Computed values

Q: What does LDA (VWN) give for cubic TiSi (P2$_{1}$3) (using the MnSi cell parameters)?
A: The mean density of states in a window of roughly ±0.2 eV centred on E$_{F}$ is 0.739 states/eV per atom.

Q: What does DFT-r2SCAN give for orthorhombic FePd$_{4}$Au (Pmmm) (+−+− spin arrangement)?
A: The calculated band gap is 0.00 eV.

Q: What does DFT-HSE06 give for tetragonal Y$_{3}$Ta$_{2}$N$_{5}$O$_{2}$ (I4/mmm) (at a pressure of 15 GPa)?
A: The unit cell dimension a is 3.926 Å, the lattice parameter c is 19.31 Å, the density is 8.153 g/cm^3, the mean nearest-neighbour (NN) spacing is 2.070 Å, the shortest N–neighbor distance in the first coordination shell is 1.939 Å and the longest N–X distance (X = first-shell neighbor) is 1.970 Å.

Q: What does PBEsol+D3 give for monoclinic C$_{6}$HBr$_{2}$N$_{3}$O$_{6}$ (C2) (at a pressure of 4.5 GPa)?
A: The mean atomic volume is 11.4 Å³/atom.
In experiments on C6HBr2N3O6 (C2) at ambient pressure, the volume is 14.61 Å³/atom (296 K, diffraction).

Task: estimate the DFT-r2SCAN result for tetragonal MgZr$_{2}$ScRu$_{2}$ (P4mm).
Answer: mean density of states in a window of roughly ±0.4 eV centred on E$_{F}$ 0.610 states/eV per atom and total-energy difference E − E(ordered I4mm) -8.336 meV/atom

Task: estimate the DFT-PBEsol result for tetragonal Pt$_{4}$Ag$_{2}$InGa (P4/mmm) (+2% (001) biaxial strain, out-of-plane dimension fixed).
Answer: calculated band gap 0.00 eV

Q: What does v2-sregTM give for MnFePtNi5 (Amm2) (on the lattice of MnFeCoNi5)?
A: The net spin moment is 1.24 μB/atom.

Q: What does HSE06+D3 give for rhombohedral As$_{2}$S$_{2}$Se (R$\bar{3}$m) (+1.5% biaxial strain parallel to (0001))?
A: The relative change in the (0001) interplanar spacing is -1.241 %.

Task: estimate the MS2 result for monoclinic Li$_{2}$CdSiSe$_{3}$Te (Cm).
Answer: mean atomic volume 25.1 Å³/atom

Task: estimate the DFT-r2SCAN result for tetragonal Ti$_{2}$GeSiO$_{8}$ (I$\bar{4}$) (using the Hf$_{2}$GeSiO$_{8}$ cell parameters) (remark: doubtful).
Answer: m$_{e}$* 2.95 m_0

Q: What does MVS give for KRb2Ag3O6 (No. 12) (C2/m ordered phase, 67% dissimilar pairs)?
A: The m$_{e}$* is 0.82 m_0.

Task: estimate the DFT-PBEsol result for tetragonal Y$_{2}$Au$_{5}$P$_{2}$ (P4/mmm).
Answer: mean atomic volume 18.6 Å³/atom

Task: estimate the GW (G0W0@r2SCAN) result for orthorhombic K$_{2}$CuC$_{2}$O$_{6}$ (Fdd2).
Answer: calculated band gap 4.63 eV

Q: What does DFT (LDA) give for Cs3AuGe4 (Pmmn) (-1.5% uniaxial strain along [010], other dimensions held)?
A: The m$_{e}$* is 0.73 m_0.

Task: estimate the r2SCAN+D3(BJ) result for monoclinic PtNb$_{2}$Se$_{6}$ (C2/m) (+0.8% biaxial strain parallel to (010)).
Answer: mean density of states in a window of roughly ±0.2 eV centred on E$_{F}$ 0.174 states/eV per atom, strain-induced change in total energy 0.809 meV/atom and ⟨σ$_{∥}$⟩ (tension positive) 0.859 GPa

Task: estimate the DFT-PBEsol result for tetragonal V$_{2}$MoNi (P4/mmm) (at a pressure of 3 GPa).
Answer: mean atomic volume 12.7 Å³/atom

Task: estimate the r2SCAN+rVV10 result for monoclinic Ti$_{2}$MnSe$_{3}$S$_{3}$ (Cm) (remark: doubtful: it includes the strain energy of another functional's geometry).
Answer: enthalpy of formation -1.21 eV atom⁻¹

Task: estimate the DFT-r2SCAN result for tetragonal TiZnGa$_{2}$ (P4/mmm).
Answer: enthalpy of formation -0.42 eV atom⁻¹

Task: estimate the DFT-r2SCAN result for rhombohedral Mg$_{4}$PtPd$_{2}$Ag (R$\bar{3}$m) (remark: doubtful: two programs disagree under PBEsol).
Answer: 193 nm refractive index 0.997

Q: What does DFT-r2SCAN give for the uranium iron silicide UFe4Si4 (I4/m) (remark: not the ground state; doubtful: it includes the strain energy of another functional's geometry)?
A: The enthalpy of formation is -0.16 eV atom⁻¹.

Q: What does DFT-r2SCAN give for monoclinic Ti$_{10}$TaNb (C2/m) (+2.4% biaxial strain parallel to (001))?
A: The calculated band gap is 0.00 eV.

Q: What does BLYP give for cubic MnCo$_{2}$Sn (Fm$\bar{3}$m) (+1% biaxial strain parallel to (111))?
A: The mean density of states in a window of roughly ±0.2 eV centred on E$_{F}$ is 0.314 states/eV per atom, the average Fermi velocity is 5.581 10⁵ m/s, the spin polarization near the Fermi level is 83.42 % and the maximum local spin moment is 3.123 Bohr magnetons.
Measurements on unstrained MnCo2Sn (L2_1, Fm-3m) find an ordered moment of 4 μB (for Mn).

Q: What does r2SCAN+rVV10 give for Ca8Co (Fm-3m) (+0.75% uniaxial strain along [110])?
A: The calculated band gap is 0.00 eV.

Q: What does SevenNet-l3i5 (machine-learned potential) give for tetragonal Mo$_{5}$W$_{4}$Al (P4/mmm) (using the Ta$_{5}$W$_{4}$Al cell parameters)?
A: The incompressibility is 177 GPa.

Task: estimate the PBEsol+DMFT result for rhombohedral H$_{4}$MnAs$_{3}$NS$_{6}$ (R3).
Answer: largest paramagnetic-state d-shell local moment at long times 4.810 Bohr magnetons and instantaneous d-shell moment (maximum over sites) 4.830 Bohr magnetons

Q: What does vdW-DF2 give for orthorhombic Cu$_{3}$AsSeS$_{3}$ (Ama2) (remark: doubtful: it includes the strain energy of another functional's geometry)?
A: The enthalpy of formation is -0.15 eV atom⁻¹.

Q: What does MACE-MPA-0 (machine-learned potential) give for triclinic CoRh$_{3}$Bi$_{4}$P$_{4}$ (P1) (remark: without LO-TO splitting)?
A: The highest phonon wavenumber at q = 0 (without LO–TO splitting) is 331 cm⁻¹.

Task: estimate the DFT-r2SCAN result for trigonal Pt$_{4}$Cu$_{3}$AgPb$_{8}$ (P$\bar{3}$m1).
Answer: density 12.75 g/cm^3, mean nearest-neighbour (NN) spacing 2.758 Å, unit cell dimension a 8.738 Å, lattice parameter c 5.391 Å and average Pb-site bond length (6 nearest neighbors) 2.861 Å

Task: estimate the rVV10 result for monoclinic CCl$_{3}$F$_{3}$Si (C2/m) (at a pressure of 1.5 GPa).
Answer: lowest Γ-point phonon frequency excluding acoustic modes (imaginary reported as negative) 18.24 cm⁻¹

Task: estimate the DFT (LDA) result for monoclinic Mo$_{3}$WO$_{12}$ (Cm) (+3% biaxial strain parallel to (001)) (remark: doubtful).
Answer: direction-averaged hole mass m$_{h}$ (harmonic mean) 1.856 m_0

Q: What does DFT-r2SCAN give for Pb3Te2Br2 (C2/m) (+1.5% biaxial strain in the (001) plane)?
A: The unit cell dimension a is 15.40 Å, the b lattice parameter is 4.648 Å, the density is 6.258 g/cm^3, the mean nearest-neighbour (NN) spacing is 3.081 Å, the shortest Pb–neighbor distance in the first coordination shell is 3.050 Å and the longest Pb–X distance (X = first-shell neighbor) is 3.342 Å.

Q: What does DFT-r2SCAN give for SrNbF6 (Fm-3m) (-1.2% uniaxial strain along [110])?
A: The mean atomic volume is 21.2 Å³/atom.